Calculated properties

In experiments on Fe3Se4 (monoclinic Cr3S4 type, C2/m), the ordered moment is 2.89 μB (powder, for Fe, 4.2 K, neutron diffraction). HISS predicts that Fe3Se4 [R-3] has a largest local magnetic moment (spin contribution) of 3.074 Bohr magnetons.